Simulation summary

Calculations on rock-salt TiN (Fm-3m) with r²SCAN+rVV10 yield a volume per atom of 9 Å³ per atom. Experimentally, it has a volume of 9.49 Å³/atom (diffraction).

With r²SCAN+rVV10, we obtain for TiS₅ (Cmcm) a volume per atom of 20 Å³ per atom.

With DFT (r2SCAN), we obtain for Ca₃IrO₆ (R-3) a volume per atom of 14 Å³ per atom.

Calculations on CeRh₄B₄ (P4₂/nmc) with DFT (r2SCAN) yield a volume per atom of 12 Å³ per atom.